DFT results

| Formula | Symmetry | Case | experiment | Functional | Remark | Result |
|---|---|---|---|---|---|---|
| SrHgIn₂Ge | I4mm, tetragonal | - | - | rev-vdW-DF2 | doubtful | density of states within about 0.2 eV of the Fermi energy 0.328 states/eV per atom |
| YScS₃ | C2/m, monoclinic | - | - | optPBE-vdW | - | mean atomic volume 24 A^3/atom |
| Ti₃Au | P4/mmm, tetragonal | -1% biaxial strain in the (001) plane | unstrained Ti3Au (Pm-3m): volume = 17.83 Å³/atom (diffraction) | BEEF-vdW | - | mean atomic volume 17 A^3/atom |
| KInSe | Cmcm | on the lattice of KAuSe | - | HSE12s | - | density of states within about 0.2 eV of the Fermi energy 0.110 states/eV per atom |
| Mo₂RhAg | Pmmm, orthorhombic | - | - | HSE06 hybrid DFT | - | E_f 0.3 eV/atom |
| SrOBr | C2/m | on the lattice of CaOBr | - | r²SCAN+D3(BJ) | - | frequency of the lowest Γ-point optical mode (negative values denote imaginary frequencies) 62.45 cm⁻¹ |
| Hf₂SnVSe₈ | P3m1, trigonal | - | - | r²SCAN+rVV10 | - | calculated VBM–CBM gap 0.0 eV |
| MoCu₂Au₂ | P3̄m1, trigonal | - | - | r2SCAN meta-GGA | - | frequency of the lowest Γ-point optical mode (negative values denote imaginary frequencies) 26.89 cm⁻¹ |
| AlN | F4̄3m, cubic | +1.5% uniaxial strain along [111], other dimensions held | - | SOGGA | - | energy difference ΔE with respect to the unstrained lattice 3.096 meV atom⁻¹; uniaxial tensile stress (negative in compression) 6.462 GPa |
| CaCuGa₆ | P4/mmm, tetragonal | - | - | MACE-MPA-0 (machine-learned potential) | - | frequency of the lowest Γ-point optical mode (negative values denote imaginary frequencies) 35.40 cm⁻¹ |
| TiNBr | R-3m | -3% uniaxial strain along [11-20], other dimensions held | - | HSE06+D3(BJ) | - | frequency of the lowest Γ-point optical mode (negative values denote imaginary frequencies) 88.78 cm⁻¹ |
| CaYIr₄ | F4̄3m, cubic | +1% biaxial strain in the (001) plane | - | DFT (PBEsol) | without LO-TO splitting | highest phonon wavenumber at q = 0 (without LO–TO splitting) 228 cm⁻¹ |
| B33 HfNi | - | - | formation enthalpy = -96.7 kJ/mol (by direct synthesis calorimetry) | WC | doubtful: it includes the strain energy of another functional's geometry | E_f -0.5 eV/atom |
| MgZnSe₂ | R3̄m, rhombohedral | +1% biaxial strain in the (0001) plane | - | DFT (PBEsol) | - | out-of-plane strain normal to (0001) -0.640 % |
| Li₂MgZnH₆ | R3, rhombohedral | at 3 GPa | - | r2SCAN meta-GGA | - | volume strain εV -5.721 % |
| SnSTe | P3̄m1, trigonal | - | - | r²SCAN+rVV10 | - | frequency of the lowest Γ-point optical mode (negative values denote imaginary frequencies) 22.25 cm⁻¹ |